L11 NiCu (R-3m, #166) by DFT (PBE) → V/N 11.3 Å³ per atom
chalcopyrite AISe, (001) biaxial strain, ε = +2% by PET-OMat-S (machine-learned potential) (remark: without LO-TO splitting) → highest Γ-point phonon frequency 191 1/cm [lab value: unstrained AgInSe2 (I-42d): highest zone-centre phonon 219 cm⁻¹ (single crystal, polarised far-infrared reflectivity at room temperature)]
Cd<sub>2</sub>SSe (P3m1, #156), (11-20) biaxial strain, ε = +2.25% by MACE-MPA-0+D3(BJ) (machine-learned potential) → V/N 27.6 Å³ per atom
rock-salt CrN (Fm-3m) by DFT (PBEsol) (remark: not the ground state) → Debye temperature Θ<sub>D</sub> from the average sound velocity 630.7 K
Si<sub>3</sub>Ge<sub>5</sub> (Cm, #8), (001) biaxial strain, ε = +1% by GFN1-xTB (tight binding) → energy difference ΔE with respect to the unstrained lattice 1.824 meV atom⁻¹, avg. in-plane stress (+ = tension) 1.233 GPa
NaInS<sub>2</sub> (sodium indium sulfide) (R-3m, #166) by MACE-MPA-0 (machine-learned potential) (remark: without LO-TO splitting) → highest Γ-point phonon frequency 270 1/cm [lab value: NaInS2 (rhombohedral layered, R-3m): highest zone-centre phonon 293 cm⁻¹ (film, 300 K, Raman)]
moissanite-6H (carborundum) by GFN1-xTB (tight binding) → theoretical band gap E<sub>g</sub> 2.26 eV [lab value: band gap 2.86 eV (6H, 298 K, indirect)]
NiAs-type VP (P63/mmc) by DFT (LDA) → ΔH<sub>f</sub> -0.95 eV/atom [lab value: formation enthalpy -1.322 eV/atom (298 K, relative to red phosphorus)]
SnPbSSe, sheet by SCAN (remark: doubtful: it includes the strain energy of another functional's geometry) → ΔH<sub>f</sub> -0.40 eV/atom
GeSi<sub>4</sub>C<sub>5</sub> (Cm, #8) by GFN1-xTB (tight binding) → DOS near E<sub>F</sub> (about ±0.2 eV) 0.066 states/eV per atom
RuCo<sub>2</sub>NiSi<sub>8</sub> (ruthenium cobalt nickel silicide) (P2/m, #10), (100) biaxial strain, ε = -3.6% by GFN1-xTB (tight binding) → energy difference ΔE with respect to the unstrained lattice 4.170 meV atom⁻¹, avg. in-plane stress (+ = tension) 1.785 GPa
Al<sub>2</sub>SeS, sheet by optB88-vdW → conduction band minimum below the vacuum level 4.08 eV
GaAl<sub>3</sub>O<sub>6</sub> (gallium aluminum oxide) (R3, #146), -1% strain applied along the [11-20] axis by DFT (PBEsol) → a-axis lattice constant 4.832 angstrom, c-axis lattice parameter 13.15 angstrom, crystal density 4.653 g/cm^3, average nearest-neighbor distance ⟨d<sub>NN</sub>⟩ 1.866 angstrom, minimum first-shell distance around Ga 1.901 angstrom, distance from gallium to the furthest atom in its first coordination sphere 2.106 angstrom
Mg3Zn2O5 (R-3m) by DFT (PBEsol) → a-axis lattice constant 3.000 angstrom, c-axis lattice parameter 36.53 angstrom, crystal density 4.962 g/cm^3, average nearest-neighbor distance ⟨d<sub>NN</sub>⟩ 2.109 angstrom
GdScSb<sub>4</sub> (gadolinium scandium antimonide) (Amm2, #38) by LDA (VWN) → DOS near E<sub>F</sub> (about ±0.2 eV) 0.648 states/eV per atom, spin polarization near E<sub>F</sub> -23.84 %, maximum spin magnetic moment on a single atom 6.867 μB
BAlN<sub>2</sub> (Pmn2<sub>1</sub>, #31) by DFT (PBEsol) → theoretical band gap E<sub>g</sub> 4.01 eV
NaSi (Pm-3m) by DFT (PBE) → ΔH<sub>f</sub> 0.46 eV/atom
cobalt monoaluminide (R-3m, #166) by DFT (PBE) → spin polarization near E<sub>F</sub> -42.29 %, maximum spin magnetic moment on a single atom 1.390 μB, isotropically averaged Drude plasma energy 5.384 eV, basal-plane Drude plasma energy ħω_p 5.436 eV, free-carrier plasma energy in the c direction 5.277 eV, direction-averaged ρλ 9.867 10⁻¹⁶ Ω m²
fcc elemental rhodium by WC → density of states at the Fermi level 1.314 states/eV per atom, average electron speed at the Fermi level 6.033 10⁵ m/s
Sr<sub>2</sub>OCl<sub>2</sub> (Cmmm, #65), P = 3 GPa by DFT (r2SCAN) → distance from oxygen to the furthest atom in its first coordination sphere 2.382 angstrom, relative change in volume ΔV/V<sub>0</sub> -5.941 %
MoReS4 (P-6m2) by rev-vdW-DF2 → crystal density 6.432 g/cm^3, average nearest-neighbor distance ⟨d<sub>NN</sub>⟩ 2.409 angstrom, a-axis lattice constant 3.176 angstrom, c-axis lattice parameter 12.13 angstrom, mean distance d<sub>avg</sub> of the 3 nearest atoms from the S site 2.409 angstrom
YRu<sub>2</sub>Si<sub>2</sub> (yttrium ruthenium silicide) (I4/mmm, #139) by MACE-MPA-0 (machine-learned potential) → ΔH<sub>f</sub> -0.92 eV/atom
famatinite Cu<sub>3</sub>SbS<sub>4</sub>, (001) biaxial strain, ε = -0.75% by DFT (PBEsol) → V/N 19.0 Å³ per atom [lab value: unstrained Cu3SbS4 (I-42m): volume 19.55 Å³/atom (diffraction)]
KCrSnO4 (Cc) by PBE+U → ΔH<sub>f</sub> -1.91 eV/atom